crystal & symmetry & system & method & remark & result & expt. \\
\hline
RuBiSe & P21/c & - & r2SCAN & without LO-TO splitting & highest zone-center phonon frequency 272 cm⁻¹ & - \\
BeZn2Te3 & P3m1 & at 1 GPa & HISS & without LO-TO splitting & highest zone-center phonon frequency 489 cm⁻¹ & - \\
orthorhombic Ag3Sn & - & - & HSE06 & - & calculated band gap 0.0 eV & band gap = 0 eV (a metal, no gap) \\
Mg2V2O7 & C2/m & (100) in-plane biaxial strain of -1.5% & PBEsol & - & volume 12 Å³ per atom & unstrained Mg2V2O7 (P-1): volume = 12.13 Å³/atom (diffraction) \\
LiCdSb & F-43m & - & PBEsol & - & lowest optical phonon at the zone centre (negative if imaginary) 131.3 cm⁻¹; mean lattice thermal conductivity at 300 K 4.011 W/(m K); mean lattice thermal conductivity at 300 K with a single isotope of each element 4.058 W/(m K) & thermal conductivity = 3.2 W/(m K) (polycrystal, 303 K, less the electrons' part, laser flash) \\
Ta4GaInC2 & P-6m2 & on the lattice of Ta4GaAlC2 & SOGGA & - & density of states within about 0.2 eV of the Fermi level 0.370 states/eV per atom & - \\
RaMg2Se3 & Immm & - & HSE06 & - & lattice constant a 4.338 Å; lattice constant b 5.510 Å; lattice constant c 13.65 Å; density 5.207 g/cm³; mean distance to the nearest neighbour 2.756 Å; mean distance from Se to its 2 nearest neighbours 2.617 Å & - \\
As4Te3 & R-3m & at 1.5 GPa & LDA & - & volume 24 Å³ per atom & - \\
Sr2IrBiO6 & P-1 & on the lattice of Ba2IrBiO6 & HSEsol & - & net magnetic moment 0.2 μB per atom & - \\
Zr4RhCu & Cmmm & - & HISS & - & lowest optical phonon at the zone centre (negative if imaginary) 90.99 cm⁻¹ & - \\
ordered Ga0.5Al0.5P0.5As0.5 & R3m & - & PBEsol & - & lowest optical phonon at the zone centre (negative if imaginary) 71.58 cm⁻¹; mean lattice thermal conductivity at 300 K 40.95 W/(m K); lattice thermal conductivity across the c axis at 300 K 42.49 W/(m K); lattice thermal conductivity along the c axis at 300 K 37.88 W/(m K); mean lattice thermal conductivity at 300 K with a single isotope of each element 41.89 W/(m K) & - \\
Pb5SnS4Se2 & P-3m1 & - & PET-OMAD-S (machine-learned potential) & without LO-TO splitting & highest zone-center phonon frequency 218 cm⁻¹ & - \\
ordered In0.4Al0.6N & R3m & P = 10 GPa & evGW@r²SCAN & - & calculated smallest direct gap 2.563 eV & - \\
YZr3 & P63/mmc & - & optPBE-vdW & - & volume 25 Å³ per atom & - \\
Pd9Al2Cd & P-3m1 & - & r2SCAN & - & density 10.38 g/cm³; mean distance to the nearest neighbour 2.724 Å; lattice constant a 5.540 Å; lattice constant c 6.762 Å; mean distance from the Al site to its 12 nearest neighbours 2.755 Å & - \\
GaB2P2Sb & P3m1 & - & r²SCAN+D3(BJ) & - & hole mass (harmonic mean over directions) 0.230 m_e & - \\
TaCo2In & Fm-3m & lattice parameters set to TaRu2In values & LDA & - & calculated band gap 0.0 eV & - \\
ScAgCd2 & Fm-3m & (111) biaxial strain, ε∥ = +1.6%, ε⊥ = 0 & HSEsol & - & density of states within about 0.2 eV of the Fermi level 0.389 states/eV per atom; mean Fermi velocity 6.695 10⁵ m/s; energy relative to the unstrained cell 6.132 meV/atom; mean in-plane stress, positive in tension 3.072 GPa & - \\
Ca3AsF3 & P21/m & - & r2SCAN & without LO-TO splitting & highest zone-center phonon frequency 464 cm⁻¹ & - \\
AuO2F6 & P-1 & P = 1 GPa & r²SCAN+D3(BJ) & - & net magnetic moment 0.1 μB per atom & - \\
MgMoF6 & R-3 & - & HSE06 & without LO-TO splitting & highest zone-center phonon frequency 684 cm⁻¹ & - \\
BiSb3STe5 & Pm & uniaxial strain ε = +1.2% along [001] & r²SCAN+D3(BJ) & without LO-TO splitting & highest zone-center phonon frequency 185 cm⁻¹ & - \\
NaAgIn2S4 & I-4 & - & HSE06 & doubtful: two programs disagree under PBEsol & density 3.930 g/cm³ & - \\
Zr3InC & Pm-3m & - & r²SCAN+rVV10 & - & formation energy -0.7 eV per atom & - \\
BaSrHgAs2 & Cmc21 & - & MS-B86bl & - & mean electron effective mass 0.11 electron masses & - \\
Ag3Sb & Pmmn & - & rSCAN & - & density of states within about 0.2 eV of the Fermi level 0.194 states/eV per atom & - \\
SrSnPbTe3 & Imm2 & - & r2SCAN & - & lowest optical phonon at the zone centre (negative if imaginary) -51.10 cm⁻¹; mean electronic relative permittivity 15.50; long-wavelength refractive index (mean over directions) 3.937 & - \\
NiAg8 & I4/mmm & - & r²SCAN+rVV10 & - & volume 16 Å³ per atom & - \\
LaCu3B & Pm-3m & lattice parameters set to LaRh3B values & PBEsol & - & density of states within about 0.2 eV of the Fermi level 0.562 states/eV per atom & - \\
MgHfO3 & R-3 & on the lattice of CdHfO3 & r²SCAN+D3(BJ) & - & static dielectric constant 24 & - \\
V3B4 & Immm & - & HISS & - & density of states within about 0.2 eV of the Fermi level 0.263 states/eV per atom & - \\
Rb2TeSOF4 & Cm & - & LDA & doubtful: it includes the strain energy of another functional's geometry & formation energy -2.1 eV per atom & - \\